{"formula": "CrNb5", "sg": "Cmmm", "xc": "AM05", "density of states within about 0.4 eV of the Fermi level [states/eV per atom]": 1.251}
{"formula": "HfZrCuAgSn4", "sg": "Pm", "case": "2 + 2 superlattice", "xc": "MVS", "density of states within about 0.4 eV of the Fermi level [states/eV per atom]": 0.400}
{"formula": "In8TeSeS2", "sg": "Pmm2", "case": "SL with (m, n) = (1, 1)", "xc": "DFT-r2SCAN", "remark": "doubtful", "density of states within about 0.4 eV of the Fermi level [states/eV per atom]": 0.240}
{"formula": "Ga4InAlAu2La2", "sg": "Pmm2", "case": "SL with (m, n) = (1, 1)", "xc": "HISS", "density of states within about 0.4 eV of the Fermi level [states/eV per atom]": 0.211}
{"formula": "L10 CoNi", "sg": "P4/mmm", "case": "1 + 1 superlattice", "xc": "LDA (VWN)", "density of states within about 0.4 eV of the Fermi level [states/eV per atom]": 1.220, "spin polarisation near the Fermi level [%]": -65.90, "largest spin moment on one atom [μB]": 1.638, "experimental value": "CoNi (alloy, Fm-3m): ordered moment = 1.8 μB (for Co, neutron diffuse scattering)"}
{"formula": "ordered AlAs0.5P0.5", "sg": "P-6m2", "case": "SL with (m, n) = (3, 3)", "xc": "DFT-HSE06", "density of states within about 0.4 eV of the Fermi level [states/eV per atom]": 0.138}
{"formula": "manganese selenide", "sg": "P63/mmc", "xc": "DFT-PBEsol", "remark": "not the ground state", "density of states within about 0.4 eV of the Fermi level [states/eV per atom]": 0.805, "spin polarisation near the Fermi level [%]": -13.84, "largest spin moment on one atom [μB]": 3.600}
{"formula": "LaCaTe2", "sg": "P4/mmm", "xc": "DFT-HSE06", "density of states within about 0.4 eV of the Fermi level [states/eV per atom]": 0.324}